Calculated properties

| crystal | space group | case | functional | remark | result | experiment |
|---|---|---|---|---|---|---|
| HgCdS2 | R3m | +1% [11-20] uniaxial strain, lateral dimensions fixed | WC | - | ΔE vs. the undeformed cell 0.800 meV/atom; uniaxial normal stress (compression negative) 1.054 GPa | - |
| NbZrBSi | R3m | - | PET-OMat-S (machine-learned potential) | - | E_f -0.5 eV per atom | - |
| Hf3SiO8 | Pmm2 | on the lattice of Hf3TiO8 | PBEsol | - | conduction-band effective mass 0.49 mₑ | - |
| MoNbN2 | P-3m1 | - | PET-MAD-S 1.6 (machine-learned potential) | - | Hill-averaged shear modulus G_H 147.4 GPa; Hill-averaged Young's modulus 373.1 GPa; elastic tensor component C11 449.4 GPa; elastic tensor component C12 201.4 GPa; elastic tensor component C13 135.3 GPa; elastic tensor component C33 548.2 GPa | - |
| Pt5Y | P6/mmm | - | rSCAN | - | calculated E_g 0.0 eV | - |
| Cd5Mg3O8 | Pm | - | PBEsol | - | conduction-band effective mass 0.13 mₑ | - |
| CoNiCuAl | P4mm | - | EAM (force field) | doubtful: it relaxed to a cell whose proportions differ from the given one's by over 8% | average volume per atom 13 Å³ per atom | - |
| calcium titanium oxide (CaTiO3) | P4mm | - | PBE | - | average volume per atom 12 Å³ per atom | CaTiO3 (Pnma): volume 11.17 Å³/atom (298 K, diffraction) |
| VMoSe4 | P-6m2 | - | rev-vdW-DF2 | - | a-axis length 3.309 Å; cell parameter along the c axis 12.82 Å; crystal density 6.322 g cm⁻³; average distance from each atom to its closest neighbor 2.515 Å; shortest Se–X distance (X in the first shell) 2.489 Å; longest center-to-vertex distance in the Se coordination polyhedron 2.540 Å | - |
| NiRu | P4/mmm | on the lattice of NiCu | revPBE | - | lowest Γ-point phonon frequency excluding acoustic modes (imaginary reported as negative) 203.5 1/cm | - |
| MoAg | Cmmm | +2.4% biaxial strain in the (010) plane, other dimensions held | PBEsol | - | average distance from each atom to its closest neighbor 2.669 Å; shortest Ag–X distance (X in the first shell) 2.669 Å; longest center-to-vertex distance in the Ag coordination polyhedron 2.987 Å | - |
| MoWS2Se2 | P3m1 | +2% strain applied along the [11-20] axis | GLLB-SC | - | m_h* (harmonic average over directions) 0.734 mₑ | - |
| BiSb3Se4Te2 | - | sheet, +0.8% biaxial strain in its plane | PBE | - | electron affinity χ 4.9 eV | - |
| CdMg3O4 | Pm-3m | - | PBEsol | doubtful | m_h* (harmonic average over directions) 0.722 mₑ | - |
| Hf2AlKO6 | Amm2 | - | LDA | - | calculated E_g 3.0 eV | - |
| Mg3Ag | P6_3/mmc | in the AgPb3 lattice | LDA | doubtful | near-Fermi-level density of states (DOS, window half-width ≈ 0.2 eV) 0.405 states/eV per atom | - |